Crystal & Symmetry & System & Functional & Remark & Result & lab value \\
\hline
Sc₃Mg₂Tc & P3̄m1, No. 164 & - & revTPSS & - & net spin moment 0.0 μB/atom & - \\
SbTe2Se6 & C2/m & - & r²SCAN+rVV10 & - & ΔHf -0.1 eV/atom & - \\
PtTe₅ & P3̄m1, No. 164 & (011̄3) face & r2SCAN meta-GGA & - & surface energy σ 0.2 J/m² & - \\
ordered Hf₁.₅Zr₀.₅C & R3̄m, No. 166 & (101̄7) face & r2SCAN meta-GGA & - & surface energy σ 2.4 J/m² & - \\
ZrTe₄ & P4/mcc, No. 124 & - & r2SCAN meta-GGA & without scattering by electrons; metallic, and in good metals electrons carry most of the heat; the lattice part leaves out scattering by electrons, so may be too high & κel at 300 K from the Wiedemann–Franz relation 8.10 W/mK; r2SCAN-BTE κl ∥ a at 300 K 3.29 W/mK; r2SCAN lattice thermal conductivity κL in the b direction at 300 K from the phonon Boltzmann equation 3.29 W/mK; c-axis κ_lat at 300 K from first-principles Boltzmann transport (r²SCAN) 5.32 W/mK; direction-averaged phonon thermal conductivity of the isotopically pure crystal at 300 K from the Boltzmann transport equation with r2SCAN 4.03 W/mK; phonon thermal conductivity κph in the direction where it is highest, from the Boltzmann equation with r2SCAN at 300 K 5.32 W/mK & - \\
DyZn₅ & P6/mmm, No. 191 & - & r2SCAN meta-GGA & - & atomic volume 16 Å³ per atom & volume 17.75 Å³/atom (diffraction) \\
ZrMo₃N₄ & Pm3̄m, No. 221 & wavelength: 633, thickness: 10 & GGA-PBEsol & - & average 400–700 nm optical absorption per particle volume for a small spherical nanoparticle in water 20.7 μm² per μm³; average 700–1350 nm optical absorption per particle volume for a small spherical nanoparticle in water 1.17 μm² per μm³; average interband ε2 from 800 to 2500 nm 55.2 & - \\
Y₅Sb₄S & R3̄m, No. 166 & - & r2SCAN meta-GGA & - & bulk elastic modulus 68 GPa & - \\
anti-Ruddlesden-Popper Sr₄Sb₂O & I4/mmm, No. 139 & - & r²SCAN+rVV10 & - & shear modulus G 32 GPa; E-modulus 78 GPa & - \\
ZrTa₂N & I4/mmm, No. 139 & - & r2SCAN meta-GGA & - & bulk elastic modulus 222 GPa & - \\
ThNbSi₃ & P6₃/mmc, No. 194 & (202̄1) face & r2SCAN meta-GGA & - & surface energy σ 1.6 J/m² & - \\
MgAs2 & P21/c & - & r²SCAN+rVV10 with the gap of HSE06, with independent particles & - & imaginary part of the film's refractive index at 365 nm 1.07; film refractive index at 365 nm 3.42 & - \\
SrCu4Si3 & P4/mmm & - & r2SCAN meta-GGA & - & ΔHf -0.2 eV/atom & - \\
TiFeSb & F4̄3m, No. 216 & gap: HSE06, wavelength: 365, period: 100, width: 30, height: 200 & r²SCAN+rVV10, with independent particles & - & film refractive index at 365 nm 3.43; imaginary part of the film's refractive index at 365 nm 2.71 & - \\
Ca₇Pb₃N₂ & Cmmm, No. 65 & - & Meep, on r²SCAN & - & contrast of the reticle's dense line/space pattern 94.3 %; mask-induced best-focus difference between two pitches 15.3 nm & - \\
SrCu₂O₂ & I4₁/amd, No. 141 & - & Boltzmann equation in r²SCAN & - & wave-like tunneling fraction of the lattice thermal conductivity at 300 K from the Boltzmann transport equation with r2SCAN 13.31 %; ratio of κL in the most conductive direction to that in the least conductive at 300 K (Boltzmann transport, r²SCAN) 1.09; κ_lat along the lowest-conductivity axis (T = 300 K, r²SCAN) 2.45 W/mK; mean fractional phonon linewidth at T = 300 K from r²SCAN Boltzmann transport calculations 5.58 %; isotropic average of the lattice thermal conductivity tensor at 300 K (Boltzmann transport, r2SCAN meta-GGA) 2.52 W/mK & - \\
SmNi₄As₂ & P4₂/mnm, No. 136 & - & r2SCAN meta-GGA & - & shear modulus G 69 GPa; E-modulus 180 GPa & - \\
HgInAsSe & R3m, No. 160 & - & r²SCAN+rVV10 & - & theoretical density 6.83 g/cm3; decomposition energy ΔEd (compound minus competing phases) 24 meV per atom; E_coh per atom 2.61 eV/atom & - \\
CaMoN₃ & C2/m, No. 12 & - & r2SCAN meta-GGA & - & phonon thermal conductivity κph in the direction where it is highest, from the Boltzmann equation with r2SCAN at 300 K 9.71 W/mK & - \\
Ca₃SiN₃ & R3̄, No. 148 & (32̄1̄2) face & r2SCAN meta-GGA & - & ionization potential (IP) 2.6 eV & - \\
Ni2TiSi & Fm-3m & - & r2SCAN meta-GGA & - & computed band gap Eg 0.0 eV & - \\
ordered CsTe₀.₅Se₁.₅ & P2₁/c, No. 14 & (102) face & r²SCAN+rVV10 & - & surface energy σ 0.2 J/m² & - \\
SrHgSn & P63mc & - & r²SCAN+rVV10, with independent particles & - & imaginary part of the film's refractive index at 248 nm 2.20; film refractive index at 248 nm 1.21 & - \\
zinc-blende GaSb & F4̄3m, No. 216 & - & r2SCAN meta-GGA & - & phonon thermal conductivity κph in the direction where it is highest, from the Boltzmann equation with r2SCAN at 300 K 37.98 W/mK & - \\